We ran PBEsol on ZrTaSiGe [Pmm2] (biaxially strained by -1% in the (010) plane) and found that its unit cell dimension a is 3.687 Å, its unit-cell parameter b is 7.717 Å, its c lattice constant is 4.725 Å, its density ρ is 9.210 g/cm³, its average nearest-neighbor distance ⟨dNN⟩ is 2.652 Å and its distance from zirconium to the closest atom in its first coordination shell is 2.710 Å.
We ran r2SCAN on W4MoN5 [Cm] (at 4 GPa) and found that its unit cell dimension a is 12.53 Å, its unit-cell parameter b is 2.849 Å, its c lattice constant is 5.724 Å, its density ρ is 14.77 g/cm³, its average nearest-neighbor distance ⟨dNN⟩ is 2.163 Å and its distance from tungsten to the closest atom in its first coordination shell is 2.136 Å.
We ran PBE on MnCo4B2Si [I4/mcm] and found that its unit cell dimension a is 5.570 Å and its c lattice constant is 10.01 Å.
When monoclinic zirconium dioxide (-2% strain applied along the [001] axis) is calculated with LDA, the unit cell dimension a is 5.086 Å, the unit-cell parameter b is 5.223 Å, the c lattice constant is 5.139 Å, the density ρ is 6.068 g/cm³, the average nearest-neighbor distance ⟨dNN⟩ is 2.069 Å and the distance from zirconium to the closest atom in its first coordination shell is 2.039 Å. In experiments on ZrO2 (monoclinic (baddeleyite), P21/c), a = 5.145, b = 5.208 Å (on the paper's own axes). In experiments on unstrained ZrO2 (monoclinic, P21/c), the density is 5.83 g/cm³ (theoretical (fully dense)).
We ran PBE on B2NP [R3m] (-1% biaxial strain in the (0001) plane) and found that its unit cell dimension a is 2.885 Å, its c lattice constant is 14.50 Å, its density ρ is 3.173 g/cm³, its average nearest-neighbor distance ⟨dNN⟩ is 1.687 Å, its distance from nitrogen to the closest atom in its first coordination shell is 1.584 Å and its longest N–neighbour distance in the first coordination sphere is 1.737 Å.
When Al7Te10 [R32] is calculated with PBEsol, the unit cell dimension a is 14.41 Å, the c lattice constant is 17.89 Å, the density ρ is 4.540 g/cm³, the average nearest-neighbor distance ⟨dNN⟩ is 2.608 Å, the distance from aluminum to the closest atom in its first coordination shell is 2.564 Å and the longest Al–neighbour distance in the first coordination sphere is 2.681 Å. Measurements on Al7Te10 (R32) find a = 14.395, c = 17.932 Å (crystal structure determination).
We ran PBE on ZrTaC2 [P4/mmm] (biaxially strained by +1.6% in the (001) plane) and found that its unit cell dimension a is 3.297 Å, its c lattice constant is 4.536 Å, its density ρ is 9.979 g/cm³, its average nearest-neighbor distance ⟨dNN⟩ is 2.268 Å, its distance from tantalum to the closest atom in its first coordination shell is 2.268 Å and its longest Ta–neighbour distance in the first coordination sphere is 2.331 Å.
We ran r2SCAN on AgNiAu2 [Pmm2] (at 16 GPa) and found that its unit cell dimension a is 2.773 Å, its unit-cell parameter b is 4.424 Å, its c lattice constant is 4.753 Å, its density ρ is 15.96 g/cm³ and its mean bond length between the Au site and its 12 nearest neighbours is 2.742 Å.
We ran PBE on Zn4S2SeTe [P3m1] and found that its unit cell dimension a is 4.032 Å, its c lattice constant is 13.22 Å, its density ρ is 4.750 g/cm³ and its average nearest-neighbor distance ⟨dNN⟩ is 2.414 Å.
When CaZn3O4 [R3m] is calculated with PBEsol, the unit cell dimension a is 3.318 Å, the c lattice constant is 32.66 Å, the density ρ is 4.804 g/cm³, the average nearest-neighbor distance ⟨dNN⟩ is 1.985 Å, the distance from calcium to the closest atom in its first coordination shell is 2.123 Å and the longest Ca–neighbour distance in the first coordination sphere is 2.263 Å.
We ran r2SCAN on Sc2InAl3Mg3O12 [Cm] (biaxially strained by +0.5% in the (001) plane) and found that its unit cell dimension a is 5.667 Å, its unit-cell parameter b is 9.816 Å, its c lattice constant is 8.489 Å, its density ρ is 3.971 g/cm³, its average nearest-neighbor distance ⟨dNN⟩ is 1.931 Å and its distance from oxygen to the closest atom in its first coordination shell is 1.840 Å.
When cadmium cobaltite [Fd-3m] is calculated with PBE+U, the unit cell dimension a is 8.442 Å.